Relaxed structures from a DFT study of Ce on Zr's site in HfZrO4 (Cmmm)

They can include metastable forms and reference structures, such as a clean host or a free molecule. Learned potentials proposed many of the starting structures, and made any amorphous part.

A periodic cell (CeHf24O96Zr23, charge +2), relaxed in r2SCAN with forces of up to 0.15 eV/Å left:
144
Lattice="-13.71 0 0 -6.855 -6.8707 9.7154 -6.855 6.8707 9.7154" pbc="T T T"
O -4.716 0.005 0.036
Zr -3.34 -0.019 1.649
Ce -9.851 0.2 1.699
O -15.719 -0.005 3.25
Hf -13.61 -0.01 3.239
O -4.706 -0.014 3.223
O -11.528 -0.021 3.253
Hf -6.738 -0.018 3.285
O -8.807 -0.076 3.517
O -10.306 2.117 4.837
O -3.422 2.092 4.818
Zr -6.851 3.422 4.85
Zr -13.725 -3.429 4.861
Zr -6.854 -3.436 4.864
O -10.312 -2.15 4.887
O -17.128 -2.13 4.866
O -13.667 -1.321 4.868
O -6.766 -1.342 4.882
Zr -17.08 -0.019 4.868
Zr -10.332 -0.007 4.943
O -13.651 1.314 4.854
O -6.791 1.315 4.872
Zr -13.71 3.427 4.857
Hf -17.153 3.437 6.394
O -8.223 3.405 6.447
Hf -17.143 -3.473 6.465
O -15.059 -3.463 6.484
O -5.509 -3.463 6.47
O -12.359 -3.425 6.482
O -8.198 -3.446 6.498
O -15.769 0.01 6.481
Hf -13.702 0.008 6.49
O -8.925 -0.025 6.513
Hf -6.836 -0.014 6.489
O -4.745 0.007 6.468
O -15.062 3.43 6.457
O -12.374 3.424 6.49
Hf -10.299 3.393 6.496
O -5.523 3.43 6.468
Hf -10.283 -3.395 6.575
O -11.626 -0.004 6.552
O -17.133 -2.093 8.047
O -17.147 2.114 8.026
O -17.123 4.755 7.982
O -13.633 -5.544 8.076
O -17.19 -4.772 8.145
O -10.281 -4.769 8.12
Zr -6.835 -3.455 8.105
Zr -13.697 -3.433 8.098
O -13.712 -1.319 8.107
O -6.818 -1.344 8.106
Zr -17.134 -0.005 8.08
Zr -10.248 0.01 8.139
O -13.72 1.336 8.109
O -6.874 1.296 8.093
O -10.282 2.11 8.117
Zr -13.737 3.446 8.091
Zr -6.903 3.4 8.076
O -10.287 4.753 8.094
O -6.841 5.522 8.085
O -13.652 5.555 8.076
O -6.711 -5.596 8.159
O -10.283 -2.112 8.151
Hf -17.199 3.386 9.555
O -12.37 -3.476 9.742
O -8.191 -3.475 9.716
O -19.208 -3.383 9.719
O -15.069 -3.42 9.699
Hf -17.144 -3.31 9.692
Hf -20.545 -0.017 9.719
Hf -13.703 0.007 9.718
O -11.626 0.007 9.73
O -8.913 -0.006 9.736
O -18.462 0.052 9.713
O -15.794 0.054 9.712
O -19.268 3.302 9.661
Hf -10.306 3.442 9.728
O -8.222 3.448 9.722
O -15.122 3.511 9.721
O -12.398 3.456 9.727
O -8.901 6.841 9.702
Hf -6.916 6.793 9.728
Hf -10.28 -3.457 9.75
O -18.352 6.384 9.799
O -17.762 5.251 10.543
O -20.457 -5.585 11.297
O -10.254 -4.786 11.335
O -17.168 -4.603 11.316
Zr -20.557 -3.449 11.333
Zr -13.738 -3.426 11.334
O -10.278 -2.119 11.333
O -17.128 -2.009 11.344
O -20.534 -1.335 11.339
O -13.732 -1.321 11.338
Zr -10.27 0.001 11.323
Zr -17.127 0.088 11.327
O -20.555 1.307 11.34
O -13.735 1.337 11.339
O -10.29 2.111 11.334
O -17.14 2.294 11.328
Zr -20.57 3.403 11.32
Zr -13.749 3.439 11.331
O -10.275 4.757 11.343
O -20.563 5.519 11.349
O -13.788 5.573 11.336
O -13.884 -5.582 11.357
O -21.902 -3.462 12.944
O -12.373 -3.472 12.926
Hf -10.28 -3.454 12.928
O -22.628 -0.001 12.941
O -11.628 0.007 12.932
O -12.389 3.444 12.94
Hf -10.289 3.427 12.95
O -19.197 3.461 12.948
O -19.215 -3.414 12.954
O -15.078 -3.427 12.961
Hf -17.155 -3.345 12.977
Hf -20.545 -0.01 12.951
Hf -13.704 0.003 12.955
O -18.449 0.071 12.966
O -15.787 0.071 12.955
O -21.91 3.418 12.952
O -15.122 3.51 12.952
Hf -17.167 3.262 13.164
O -10.289 -2.115 14.525
Zr -10.284 -0.004 14.509
O -17.139 -2.104 14.61
O -20.528 -1.326 14.568
O -13.706 -1.322 14.57
Zr -17.095 -0.057 14.585
O -20.531 1.328 14.563
O -13.708 1.324 14.575
O -10.288 2.101 14.561
O -17.13 2.072 14.678
O -22.607 0.005 16.136
Hf -20.507 0.008 16.171
O -18.446 -0.008 16.186
O -15.759 0.009 16.216
Hf -13.674 -0.01 16.196
O -11.598 -0.002 16.155
Zr -23.89 -0.01 17.677
Zr -17.134 -0.015 17.799
O -22.527 0.033 19.226
Hf -20.461 0.002 19.401

A periodic cell (CeHf24O96Zr23, charge -1, atomic moments summing to 0.9 μB), relaxed in r2SCAN with forces of up to 0.22 eV/Å left:
144
Lattice="-13.71 0 0 -6.855 -6.8707 9.7154 -6.855 6.8707 9.7154" pbc="T T T"
O -4.765 0 0.002
O -2.089 0 0.002
Ce -10.28 0 1.62
Zr -3.427 0 1.619
O -15.799 0 3.237
O -4.765 0 3.236
Hf -13.714 0.001 3.259
Hf -6.85 0 3.259
O -11.71 0.005 3.463
O -8.854 -0.006 3.465
Zr -13.717 -3.433 4.859
Zr -6.848 -3.432 4.859
O -10.285 -2.135 4.865
O -3.428 -2.112 4.852
O -13.76 -1.331 4.879
O -6.802 -1.331 4.88
Zr -10.283 0 4.915
Zr -3.428 0 4.858
O -13.762 1.331 4.879
O -6.805 1.331 4.879
O -10.281 2.134 4.864
O -3.428 2.112 4.852
Zr -13.717 3.432 4.859
Zr -6.848 3.433 4.859
O -5.509 -3.451 6.481
Hf -17.137 -3.441 6.476
O -15.056 -3.449 6.481
O -12.364 -3.421 6.473
Hf -10.283 -3.43 6.478
O -8.201 -3.419 6.473
O -15.796 -0.001 6.48
Hf -13.718 0 6.486
O -11.647 0 6.534
O -8.918 0 6.535
Hf -6.847 0 6.486
O -4.769 0.001 6.48
Hf -17.138 3.441 6.476
O -12.364 3.419 6.473
Hf -10.282 3.429 6.478
O -8.201 3.421 6.473
O -5.509 3.449 6.481
O -15.056 3.451 6.481
O -13.66 -5.54 8.075
O -6.908 -5.54 8.074
O -10.282 -4.759 8.102
O -17.135 -4.736 8.089
Zr -13.704 -3.438 8.095
Zr -6.862 -3.438 8.095
O -17.138 -2.098 8.069
O -10.283 -2.116 8.11
O -13.719 -1.325 8.105
O -6.846 -1.325 8.105
Zr -17.138 0 8.093
Zr -10.283 0 8.11
O -13.719 1.325 8.105
O -6.846 1.325 8.105
O -17.137 2.098 8.069
O -10.283 2.116 8.11
Zr -13.703 3.438 8.094
Zr -6.862 3.438 8.095
O -17.14 4.736 8.09
O -10.283 4.758 8.102
O -13.657 5.539 8.074
O -6.904 5.54 8.075
O -19.221 -3.424 9.705
Hf -17.137 -3.398 9.708
O -15.054 -3.422 9.704
O -12.365 -3.443 9.726
Hf -10.283 -3.441 9.719
O -8.2 -3.443 9.726
Hf -20.558 0 9.717
O -18.485 0 9.71
O -15.79 0 9.711
Hf -13.717 0 9.717
O -11.632 0 9.727
O -8.933 0 9.727
O -19.221 3.422 9.705
Hf -17.138 3.397 9.709
O -15.054 3.424 9.704
O -12.366 3.443 9.726
Hf -10.283 3.441 9.719
O -8.2 3.443 9.726
O -20.519 -5.556 11.335
O -13.758 -5.556 11.335
O -10.283 -4.761 11.335
O -17.134 -4.597 11.335
Zr -20.551 -3.438 11.334
Zr -13.725 -3.439 11.334
O -17.139 -2.068 11.335
O -10.283 -2.114 11.335
O -20.555 -1.325 11.334
O -13.719 -1.325 11.335
Zr -17.138 0 11.335
Zr -10.283 0 11.334
O -20.556 1.325 11.335
O -13.72 1.325 11.335
O -17.136 2.068 11.335
O -10.282 2.113 11.335
Zr -20.551 3.438 11.334
Zr -13.725 3.438 11.334
O -17.141 4.597 11.335
O -10.282 4.761 11.335
O -20.517 5.556 11.334
O -13.756 5.556 11.335
O -21.91 -3.443 12.943
O -12.365 -3.443 12.943
O -22.643 0 12.942
O -11.632 0 12.942
O -21.91 3.443 12.943
O -12.365 3.443 12.943
O -19.221 -3.424 12.965
Hf -17.137 -3.397 12.961
O -15.054 -3.421 12.965
Hf -10.283 -3.441 12.951
Hf -20.558 0 12.952
O -18.485 0 12.959
O -15.79 0 12.959
Hf -13.717 0 12.952
O -19.221 3.421 12.965
Hf -17.138 3.397 12.962
O -15.054 3.424 12.965
Hf -10.283 3.44 12.951
O -17.138 -2.098 14.601
O -10.283 -2.116 14.56
O -20.556 -1.325 14.565
O -13.718 -1.325 14.564
Zr -17.137 0 14.577
Zr -10.283 0 14.559
O -20.556 1.325 14.565
O -13.719 1.325 14.565
O -17.137 2.098 14.601
O -10.283 2.116 14.56
O -22.629 0 16.135
O -11.646 0 16.135
Hf -20.558 0 16.183
O -18.479 0.001 16.189
O -15.795 -0.001 16.19
Hf -13.717 0 16.183
Zr -23.993 0 17.756
Zr -17.137 0 17.811
O -25.419 0.006 19.207
O -22.565 -0.004 19.206
Hf -20.56 -0.001 19.41
Hf -13.714 0 19.411

A periodic cell (CeHf12O48Zr11, charge +2), relaxed in HSE06 with forces of up to 0.43 eV/Å left:
72
Lattice="6.855 -6.8707 0 -6.855 -6.8707 0 0 0 -9.7154" pbc="T T T"
O -1.406 -10.264 -9.701
O 1.296 -10.233 -9.695
Hf 6.776 -6.939 -9.695
O 2.157 -6.812 -9.679
O -4.63 -7.354 -9.586
O -4.052 -8.469 -8.845
O 0.06 -12.431 -8.124
Zr -0.044 -10.317 -8.096
O 3.428 -8.879 -8.073
O -0.058 -8.187 -8.087
Zr 3.51 -6.815 -8.07
O -0.193 -5.586 -8.065
O -3.486 -4.609 -8.108
O 3.439 -4.628 -8.104
Zr -0.053 -3.454 -8.1
O -0.041 -1.353 -8.069
Ce -2.993 -6.647 -8.023
O -1.411 -10.26 -6.487
O 1.296 -10.269 -6.483
Hf -6.761 -6.873 -6.47
O -4.671 -6.868 -6.477
O 2.177 -6.806 -6.477
O 4.821 -6.809 -6.461
O -1.375 -3.437 -6.462
O 1.33 -3.449 -6.507
Hf 3.382 -10.219 -6.444
Hf 0.125 -6.896 -6.433
Hf 3.381 -3.624 -6.31
O -1.967 -6.939 -6.221
O 0.041 -12.414 -4.855
O -3.479 -9.015 -4.887
O 0.077 -5.54 -4.852
O -3.47 -4.766 -4.884
Zr -0.033 -3.44 -4.854
Zr -0.021 -10.31 -4.846
O 3.419 -8.98 -4.802
O 0.1 -8.217 -4.835
Zr -3.492 -6.885 -4.825
Zr 3.517 -6.939 -4.832
O 3.425 -4.814 -4.802
O 0.029 -1.323 -4.843
O 2.144 -6.864 -3.251
Hf -3.462 -10.261 -3.225
O -1.354 -10.318 -3.231
O 1.306 -10.342 -3.227
Hf -6.827 -6.866 -3.215
O -4.739 -6.873 -3.194
O -2.06 -6.88 -3.246
Hf 0.059 -6.87 -3.242
O 4.798 -6.843 -3.207
Hf -3.468 -3.518 -3.222
O -1.373 -3.492 -3.247
O 1.309 -3.425 -3.237
O -3.422 -8.974 -1.675
O 3.41 -8.956 -1.666
Zr -3.308 -6.877 -1.698
Zr -0.024 -10.31 -1.608
O 0.079 -8.21 -1.624
Zr 3.416 -6.88 -1.643
O 0.047 -5.558 -1.635
O 3.398 -4.758 -1.647
Zr -0.044 -3.466 -1.627
O 0 -1.347 -1.614
O 0.105 -12.441 -1.538
O -3.5 -4.784 -1.538
O -1.964 -6.847 -0.171
Hf 3.352 -3.489 -0.106
Hf 3.382 -10.172 -0.011
Hf 0.109 -6.884 -0.018
O 4.782 -6.855 -0.012
O 1.267 -3.582 -0.007
O -1.384 -3.4 -0.005

A periodic cell (CeHf12O48Zr11), relaxed in HSE06 with forces of up to 0.13 eV/Å left:
72
Lattice="6.855 -6.8707 0 -6.855 -6.8707 0 0 0 -9.7154" pbc="T T T"
O 0.033 -12.417 -8.099
Zr 0.001 -10.304 -8.098
O -3.425 -9.064 -8.099
O 3.428 -8.949 -8.099
O -0.031 -8.194 -8.099
Ce -3.423 -6.871 -8.098
Zr 3.431 -6.872 -8.098
O -0.032 -5.547 -8.099
O 3.43 -4.794 -8.099
O -3.424 -4.679 -8.099
Zr 0.001 -3.432 -8.098
O 0.035 -1.324 -8.099
O -1.331 -10.321 -6.48
O 1.335 -10.292 -6.481
Hf 3.43 -10.267 -6.468
Hf 0.022 -6.868 -6.466
O 2.1 -6.87 -6.478
O 4.76 -6.872 -6.477
Hf 6.839 -6.869 -6.466
O 1.335 -3.452 -6.481
Hf 3.429 -3.478 -6.469
O -1.332 -3.419 -6.481
O -4.795 -6.869 -6.369
O -2.055 -6.871 -6.367
O -0.025 -12.408 -4.855
Zr 0.003 -10.305 -4.858
O -3.426 -8.99 -4.867
O 0.029 -8.204 -4.855
Zr 3.43 -6.872 -4.853
O 0.028 -5.536 -4.854
O -3.425 -4.752 -4.866
Zr 0.003 -3.434 -4.858
O -0.023 -1.333 -4.855
O 3.429 -8.965 -4.846
Zr -3.425 -6.873 -4.828
O 3.43 -4.778 -4.845
Hf -3.425 -10.296 -3.241
O -1.332 -10.29 -3.241
O 1.336 -10.322 -3.241
O -4.774 -6.871 -3.241
O -2.077 -6.872 -3.241
Hf 0.014 -6.871 -3.24
O 2.099 -6.871 -3.241
O 4.76 -6.872 -3.241
Hf 6.845 -6.871 -3.24
Hf -3.426 -3.447 -3.241
O -1.332 -3.45 -3.241
O 1.336 -3.42 -3.241
Zr -3.426 -6.87 -1.655
O -0.025 -12.408 -1.628
Zr 0.002 -10.305 -1.624
O -3.427 -8.991 -1.616
O 3.428 -8.965 -1.637
O 0.03 -8.204 -1.628
Zr 3.429 -6.871 -1.63
O 0.029 -5.537 -1.628
O -3.425 -4.752 -1.616
O 3.43 -4.777 -1.637
Zr 0.001 -3.434 -1.624
O -0.023 -1.333 -1.628
O -4.795 -6.87 -0.113
O -2.055 -6.872 -0.115
O -1.331 -10.321 -0.002
O 1.335 -10.292 -0.001
Hf 3.428 -10.265 -0.013
Hf 0.021 -6.869 -0.014
O 2.1 -6.87 -0.004
O 4.759 -6.872 -0.005
Hf 6.839 -6.869 -0.014
O 1.335 -3.451 -0.001
Hf 3.428 -3.476 -0.013
O -1.331 -3.419 -0.002

A periodic cell (CeHf12O48Zr11, charge -1, net moment 1 μB), relaxed in HSE06 with forces of up to 0.39 eV/Å left:
72
Lattice="6.855 -6.8707 0 -6.855 -6.8707 0 0 0 -9.7154" pbc="T T T"
O 0.039 -12.415 -8.099
Zr 0.002 -10.306 -8.099
O -3.426 -9.145 -8.099
O 3.43 -8.927 -8.098
O -0.036 -8.197 -8.099
Ce -3.423 -6.871 -8.099
Zr 3.43 -6.871 -8.099
O -0.038 -5.545 -8.099
O 3.43 -4.814 -8.099
O -3.425 -4.597 -8.099
Zr 0.002 -3.435 -8.099
O 0.041 -1.326 -8.098
O -1.328 -10.326 -6.479
O 1.332 -10.286 -6.479
Hf 3.429 -10.258 -6.474
Hf 0.014 -6.87 -6.462
O 2.103 -6.871 -6.476
O 4.757 -6.87 -6.476
Hf 6.846 -6.87 -6.461
O 1.332 -3.457 -6.479
Hf 3.429 -3.484 -6.474
O -1.328 -3.415 -6.479
O -4.846 -6.868 -6.268
O -2.004 -6.873 -6.266
Zr 0.002 -10.306 -4.858
O -3.427 -9.003 -4.868
Zr 3.43 -6.871 -4.855
O -3.425 -4.739 -4.868
Zr 0.002 -3.435 -4.858
O -0.059 -12.401 -4.846
O 3.43 -8.959 -4.833
O 0.063 -8.211 -4.846
Zr -3.426 -6.871 -4.818
O 0.062 -5.531 -4.847
O 3.43 -4.783 -4.833
O -0.057 -1.341 -4.847
Hf -3.426 -10.292 -3.241
O -1.331 -10.274 -3.241
O 1.335 -10.338 -3.241
O -4.794 -6.871 -3.241
O -2.057 -6.87 -3.241
Hf 0.014 -6.87 -3.24
O 2.103 -6.87 -3.241
O 4.756 -6.871 -3.241
Hf 6.845 -6.871 -3.242
O -1.331 -3.466 -3.241
Hf -3.425 -3.45 -3.241
O 1.335 -3.405 -3.241
Zr -3.426 -6.871 -1.664
O -0.058 -12.401 -1.636
Zr 0.002 -10.306 -1.625
O -3.426 -9.003 -1.614
O 3.429 -8.958 -1.649
O 0.063 -8.211 -1.636
Zr 3.429 -6.871 -1.627
O 0.062 -5.53 -1.635
O 3.429 -4.783 -1.649
O -3.424 -4.739 -1.614
Zr 0.002 -3.435 -1.624
O -0.056 -1.34 -1.635
O -4.846 -6.869 -0.214
O -2.004 -6.874 -0.216
O -1.328 -10.326 -0.003
O 1.332 -10.286 -0.003
Hf 3.429 -10.257 -0.008
Hf 0.014 -6.871 -0.02
O 2.103 -6.871 -0.006
O 4.757 -6.871 -0.007
Hf 6.846 -6.87 -0.019
O 1.332 -3.456 -0.003
Hf 3.429 -3.484 -0.008
O -1.328 -3.414 -0.003

A periodic cell (CeHf12O48Zr11, charge +1, net moment 1 μB), relaxed in HSE06 with forces of up to 0.18 eV/Å left:
72
Lattice="6.855 -6.8707 0 -6.855 -6.8707 0 0 0 -9.7154" pbc="T T T"
O 1.329 -10.264 -9.705
O 2.102 -6.867 -9.707
O 1.328 -3.465 -9.705
O 0.032 -12.416 -8.119
Zr -0.009 -10.298 -8.094
O -3.441 -9.036 -8.104
O 3.428 -8.948 -8.086
O -0.057 -8.183 -8.092
Ce -3.244 -6.865 -8.064
Zr 3.414 -6.866 -8.071
O -0.055 -5.551 -8.093
O 3.426 -4.785 -8.088
O -3.445 -4.696 -8.106
Zr -0.01 -3.435 -8.093
O 0.024 -1.319 -8.116
O -1.343 -10.316 -6.475
O 1.326 -10.286 -6.478
Hf 3.416 -10.269 -6.457
Hf -6.836 -6.867 -6.476
Hf 0.058 -6.866 -6.452
O 2.122 -6.866 -6.454
O 4.783 -6.864 -6.487
Hf 3.416 -3.465 -6.457
O -1.343 -3.422 -6.474
O 1.326 -3.446 -6.478
O -4.757 -6.868 -6.427
O -2.023 -6.865 -6.305
O 0.001 -12.413 -4.852
Zr -0.01 -10.304 -4.853
O -3.441 -8.98 -4.859
O 0.053 -8.203 -4.852
O 0.055 -5.53 -4.85
O -3.443 -4.753 -4.858
Zr -0.011 -3.43 -4.852
O 0 -1.321 -4.853
O 3.434 -8.966 -4.836
Zr -3.476 -6.866 -4.841
Zr 3.491 -6.866 -4.848
O 3.432 -4.767 -4.833
O -2.049 -6.867 -3.289
Hf 0.051 -6.868 -3.252
O 2.12 -6.868 -3.263
Hf -3.438 -10.287 -3.238
O -1.342 -10.28 -3.227
O 1.33 -10.323 -3.236
Hf 3.417 -10.314 -3.24
Hf -6.841 -6.867 -3.229
O -4.748 -6.867 -3.22
O 4.78 -6.865 -3.214
O -1.342 -3.454 -3.227
O 1.33 -3.409 -3.236
Zr -3.301 -6.863 -1.732
O -0.003 -12.411 -1.597
Zr 0.003 -10.296 -1.616
O -3.456 -8.953 -1.584
O 3.42 -8.964 -1.634
O 0.04 -8.196 -1.631
Zr 3.391 -6.866 -1.644
O 0.041 -5.537 -1.632
O -3.456 -4.778 -1.586
O 3.419 -4.769 -1.634
Zr 0.003 -3.438 -1.617
O -0.006 -1.323 -1.598
O -4.827 -6.875 -0.155
O -2.023 -6.865 -0.14
O -1.343 -10.32 -0.002
Hf 3.42 -10.248 -0.005
Hf 0.056 -6.867 -0.013
O 4.709 -6.866 -0.005
Hf 6.704 -6.868 -0.004
Hf 3.42 -3.483 -0.005
O -1.342 -3.415 -0.002

A periodic cell (CeHf12O48Zr11, charge +2), relaxed in DD-RSH-CAM with forces of up to 0.34 eV/Å left:
72
Lattice="6.855 -6.8707 0 -6.855 -6.8707 0 0 0 -9.7154" pbc="T T T"
O -1.398 -10.263 -9.699
O 1.294 -10.242 -9.697
Hf 6.768 -6.941 -9.695
O 2.159 -6.82 -9.683
O -4.626 -7.348 -9.601
O -4.044 -8.447 -8.871
O 0.052 -12.435 -8.124
Zr -0.041 -10.318 -8.095
O 3.427 -8.877 -8.073
O -0.05 -8.185 -8.084
Zr 3.499 -6.818 -8.069
O -0.184 -5.591 -8.066
O -3.476 -4.597 -8.108
O 3.434 -4.617 -8.105
Zr -0.051 -3.453 -8.097
O -0.039 -1.353 -8.07
Ce -3.002 -6.633 -8.022
O -1.401 -10.273 -6.484
O 1.294 -10.272 -6.48
Hf -6.768 -6.873 -6.469
O -4.683 -6.867 -6.464
O 2.177 -6.811 -6.473
O 4.806 -6.814 -6.461
O 1.328 -3.453 -6.502
O -1.366 -3.434 -6.461
Hf 3.385 -10.216 -6.444
Hf 0.121 -6.897 -6.425
Hf 3.386 -3.628 -6.306
O -1.97 -6.935 -6.224
O 0.03 -12.419 -4.851
O -3.473 -9.021 -4.879
O -3.465 -4.76 -4.882
Zr -0.031 -3.44 -4.851
Zr -0.016 -10.314 -4.842
O 3.42 -8.982 -4.806
O 0.095 -8.218 -4.832
Zr -3.495 -6.886 -4.834
Zr 3.516 -6.941 -4.827
O 0.074 -5.541 -4.847
O 3.426 -4.817 -4.799
O 0.023 -1.321 -4.843
Hf -3.457 -10.268 -3.222
O -1.348 -10.32 -3.231
O 1.305 -10.344 -3.224
Hf -6.828 -6.869 -3.213
O -4.735 -6.871 -3.2
O -2.064 -6.879 -3.248
Hf 0.062 -6.872 -3.243
O 2.147 -6.866 -3.247
O 4.791 -6.849 -3.206
Hf -3.463 -3.516 -3.224
O -1.365 -3.486 -3.246
O 1.308 -3.426 -3.236
O -3.416 -8.974 -1.683
O 3.41 -8.96 -1.662
Zr -3.304 -6.876 -1.701
Zr -0.024 -10.311 -1.608
O 0.071 -8.21 -1.627
Zr 3.416 -6.881 -1.645
O 0.049 -5.56 -1.636
O 3.398 -4.758 -1.64
Zr -0.04 -3.467 -1.627
O -0.004 -1.345 -1.613
O 0.086 -12.444 -1.542
O -3.49 -4.774 -1.543
O -1.966 -6.845 -0.176
Hf 3.353 -3.484 -0.111
Hf 3.386 -10.169 -0.011
Hf 0.108 -6.888 -0.021
O 4.773 -6.859 -0.008
O 1.266 -3.567 -0.008
O -1.376 -3.402 -0.004

A periodic cell (CeHf12O48Zr11), relaxed in DD-RSH-CAM with forces of up to 0.23 eV/Å left:
72
Lattice="6.855 -6.8707 0 -6.855 -6.8707 0 0 0 -9.7154" pbc="T T T"
O 0.032 -12.421 -8.099
Zr 0.001 -10.304 -8.098
O -3.425 -9.067 -8.099
O 3.429 -8.948 -8.099
O -0.029 -8.191 -8.099
Ce -3.423 -6.871 -8.098
Zr 3.431 -6.872 -8.098
O -0.031 -5.551 -8.099
O 3.43 -4.794 -8.099
O -3.424 -4.675 -8.099
Zr 0.001 -3.432 -8.098
O 0.034 -1.321 -8.099
O -1.326 -10.322 -6.481
O 1.33 -10.292 -6.481
Hf 3.43 -10.265 -6.47
Hf 0.023 -6.869 -6.463
O 2.104 -6.87 -6.477
O 4.755 -6.871 -6.477
Hf 6.838 -6.869 -6.463
O 1.33 -3.452 -6.481
Hf 3.429 -3.48 -6.471
O -1.327 -3.419 -6.481
O -4.792 -6.869 -6.372
O -2.058 -6.871 -6.371
O -0.024 -12.41 -4.854
Zr 0.003 -10.305 -4.858
O -3.426 -8.994 -4.867
O 0.028 -8.203 -4.854
Zr 3.43 -6.872 -4.852
O 0.027 -5.538 -4.854
O -3.425 -4.747 -4.866
Zr 0.003 -3.434 -4.858
O -0.022 -1.331 -4.854
O 3.429 -8.967 -4.847
Zr -3.425 -6.873 -4.833
O 3.43 -4.776 -4.847
Hf -3.425 -10.299 -3.241
O -1.328 -10.291 -3.241
O 1.332 -10.321 -3.242
O -4.765 -6.871 -3.241
O -2.086 -6.872 -3.241
Hf 0.012 -6.871 -3.24
O 2.103 -6.871 -3.241
O 4.757 -6.872 -3.241
Hf 6.847 -6.871 -3.241
Hf -3.426 -3.444 -3.241
O -1.328 -3.449 -3.241
O 1.331 -3.421 -3.242
Zr -3.426 -6.87 -1.651
O -0.024 -12.41 -1.628
Zr 0.002 -10.305 -1.625
O -3.426 -8.995 -1.616
O 3.429 -8.967 -1.635
O 0.029 -8.202 -1.629
Zr 3.429 -6.871 -1.631
O 0.028 -5.539 -1.629
O 3.43 -4.775 -1.636
O -3.425 -4.747 -1.616
Zr 0.001 -3.434 -1.625
O -0.022 -1.331 -1.629
O -4.791 -6.87 -0.109
O -2.058 -6.872 -0.111
O -1.326 -10.321 -0.002
O 1.33 -10.291 -0.001
Hf 3.428 -10.263 -0.011
Hf 0.022 -6.869 -0.017
O 2.105 -6.87 -0.005
O 4.754 -6.872 -0.005
Hf 6.838 -6.869 -0.017
O 1.33 -3.452 -0.001
Hf 3.428 -3.478 -0.011
O -1.326 -3.419 -0.002

A periodic cell (CeHf12O48Zr11, charge -1, net moment 1 μB), relaxed in DD-RSH-CAM with forces of up to 0.34 eV/Å left:
72
Lattice="6.855 -6.8707 0 -6.855 -6.8707 0 0 0 -9.7154" pbc="T T T"
O 0.038 -12.419 -8.1
Zr 0.002 -10.306 -8.098
O -3.426 -9.16 -8.104
O 3.43 -8.924 -8.098
O -0.035 -8.193 -8.098
Ce -3.423 -6.871 -8.099
Zr 3.43 -6.871 -8.098
O -0.037 -5.548 -8.1
O 3.43 -4.818 -8.1
O -3.425 -4.582 -8.093
Zr 0.002 -3.435 -8.099
O 0.04 -1.322 -8.097
O -1.323 -10.327 -6.479
O 1.327 -10.283 -6.478
Hf 3.429 -10.249 -6.471
Hf 0.014 -6.869 -6.459
O 2.107 -6.87 -6.475
O 4.752 -6.87 -6.475
Hf 6.846 -6.868 -6.458
O 1.327 -3.457 -6.479
Hf 3.429 -3.487 -6.476
O -1.323 -3.412 -6.479
O -4.848 -6.859 -6.255
O -2.002 -6.863 -6.253
Zr 0.001 -10.305 -4.857
O -3.427 -9.008 -4.869
Zr 3.43 -6.87 -4.854
O -3.425 -4.732 -4.867
Zr 0.003 -3.435 -4.858
O -0.059 -12.401 -4.844
O 3.43 -8.957 -4.83
O 0.062 -8.208 -4.845
Zr -3.426 -6.872 -4.818
O 0.062 -5.531 -4.845
O 3.43 -4.782 -4.835
O -0.056 -1.338 -4.846
Hf -3.426 -10.295 -3.243
O -1.327 -10.276 -3.241
O 1.331 -10.336 -3.241
O -4.788 -6.871 -3.241
O -2.063 -6.87 -3.241
Hf 0.013 -6.87 -3.24
O 2.107 -6.87 -3.241
O 4.752 -6.871 -3.241
Hf 6.846 -6.871 -3.242
O -1.326 -3.464 -3.241
Hf -3.425 -3.447 -3.239
O 1.33 -3.406 -3.241
Zr -3.425 -6.87 -1.664
O 3.429 -4.785 -1.652
O -0.057 -12.404 -1.637
Zr 0.003 -10.307 -1.625
O -3.426 -9.01 -1.615
O 3.429 -8.96 -1.647
O 0.064 -8.211 -1.638
Zr 3.429 -6.872 -1.629
O 0.061 -5.532 -1.636
O -3.424 -4.733 -1.613
Zr 0.002 -3.436 -1.625
O -0.057 -1.339 -1.637
O -4.848 -6.878 -0.227
O -2.002 -6.882 -0.229
O -1.322 -10.329 -0.004
O 1.327 -10.285 -0.003
Hf 3.429 -10.254 -0.005
Hf 0.014 -6.872 -0.024
O 2.108 -6.872 -0.007
O 4.752 -6.872 -0.007
Hf 6.846 -6.872 -0.023
O 1.326 -3.459 -0.004
Hf 3.429 -3.493 -0.011
O -1.323 -3.414 -0.003
